Computed values

Task: estimate the HSE03 result for trigonal Cd1 Pb5 Se1 Te5 in P3m1 (biaxially strained by -0.8% in the (0001) plane).
Answer: calculated direct band gap 1.103 eV

Q: What does revTPSS give for orthorhombic C4 Si3 Ti1 in Amm2?
A: The calculated direct band gap is 1.583 eV.

Task: estimate the HSE result for orthorhombic B2 Ga1 N2 Sb1 in Fmm2 (in the GaB2N2As lattice).
Answer: calculated direct band gap 0.943 eV

Task: estimate the LDA result for triclinic Cs1 Ge1 S5 Ta1 in P-1 (biaxially strained by +3.6% in the (001) plane).
Answer: calculated direct band gap 1.198 eV

Q: What does HSEsol give for monoclinic Ca3 Mg1 Mo4 O16 in C2 ([001]–[010] shear strain: +4.5%)?
A: The calculated direct band gap is 4.310 eV.

Task: estimate the GGA-PBEsol result for triclinic Mn1 Na1 O5 P1 in P-1.
Answer: calculated direct band gap 0.747 eV

When Mg1 Te4 Zn3 (alloy, F-43m) is measured, the band gap is 2.4 eV (UV-vis-NIR transmittance).
Task: estimate the GGA-PBEsol result for cubic Mg1 Te4 Zn3 in P-43m.
Answer: calculated direct band gap 1.322 eV

Q: What does HSE give for Ca3Mg2Li2P4 in P-3m1?
A: The calculated direct band gap is 2.844 eV and the 50th-percentile optical transition energy is 5.035 eV.

Q: What does HSE06@PBE give for monoclinic Ge1 N8 Si4 Sn1 in Pm (uniaxially strained by +0.5% along [100])?
A: The calculated direct band gap is 4.343 eV.

Q: What does DD-PBE0 give for tetragonal F1 Mg1 P1 Pb1 in P4/nmm?
A: The calculated direct band gap is 1.172 eV.

Q: What does LDA give for GaIn3AlN5 in Imm2?
A: The calculated direct band gap is 0.370 eV.

Task: estimate the PBEsol+D3(BJ) result for tetragonal In2 Mg1 Se4 in P-42m.
Answer: calculated direct band gap 1.119 eV

Task: estimate the HSE result for monoclinic Ca2 F8 Ge1 in C2/m.
Answer: calculated direct band gap 7.877 eV

Q: What does MS1 give for orthorhombic C2H6Br5SeTa in Cmc2_1 (in the C2H6Cl5SeTa lattice)?
A: The calculated direct band gap is 2.159 eV.

When LiGaTe2 (I-42d) is measured, the band gap is 2.31 eV (chalcopyrite).
Task: estimate the GW (G0W0@PBE) result for chalcopyrite LiGaTe2.
Answer: calculated direct band gap 2.796 eV

Task: estimate the HSE result for rhombohedral Al1 B1 Ga4 N6 in R3.
Answer: calculated direct band gap 4.066 eV and mh* (harmonic average over directions) 0.724 m_e

Q: What does HSE06@PBE give for KAuCl4 in P21/c (+2.4% uniaxial strain along [010], other dimensions held)?
A: The calculated direct band gap is 2.804 eV.

Q: What does TASK give for tetragonal As1 Ca4 Cl1 S2 in I4/mmm?
A: The calculated direct band gap is 2.563 eV.

Q: What does GW (G0W0@r2SCAN) give for rhombohedral Cd1 Se7 Zn6 in R3m?
A: The calculated direct band gap is 2.038 eV.

Task: estimate the TASK result for triclinic C7H6ClNO2 in P-1 (pressure: 6 GPa).
Answer: calculated direct band gap 3.865 eV

Experiment gives CuInS2 (I-42d) a band gap of 1.55 eV (chalcopyrite, single crystal, optical absorption).
Task: estimate the vdW-DF result for chalcopyrite CuInS2 in I-42d (remark: doubtful: the gap is so narrow that the bands may be crossed or inverted).
Answer: calculated direct band gap 0.024 eV

Task: estimate the HSE06+D3 result for thiourea phase V (CH4N2S) (uniaxially strained by +2.4% along [001]).
Answer: calculated direct band gap 4.699 eV

Q: What does r2SCAN0 give for orthorhombic C2 Cu1 N3 in Pnma?
A: The calculated direct band gap is 5.061 eV.

Task: estimate the DD-r2SCANH result for triclinic C6H9N5Pd in P-1 (pressure: 8 GPa).
Answer: calculated direct band gap 5.438 eV